DFT results

Experimentally, CdZn3O4 (alloy, P63mc) has a band gap of 2.46 eV (film, near-band-edge luminescence).
Task: estimate the M08-SO result for CdZn3O4 (Amm2) (on the lattice of MgZn3O4).
Answer: calculated band-gap energy 4.56 eV

Q: What does GAM give for AuBr<sub>3</sub>Na<sub>4</sub> (Cmmm)?
A: The volume per atom is 29.0 A^3/atom.

Experiment gives PbS (Fm-3m) a highest zone-centre phonon of 65.04 cm⁻¹ (300 K, zone-centre TO phonon).
Q: What does PBEsol give for B1 PbS (remark: without LO-TO splitting)?
A: The highest Γ-point phonon frequency is 62 1/cm.

Task: estimate the PET-OMat-S (machine-learned potential) result for K<sub>2</sub>Li<sub>2</sub>SSe (P4mm).
Answer: G<sub>Hill</sub> 16.27 GPa, E<sub>VRH</sub> 40.11 GPa, C11 49.81 GPa, C12 11.10 GPa, C13 16.44 GPa and C33 37.90 GPa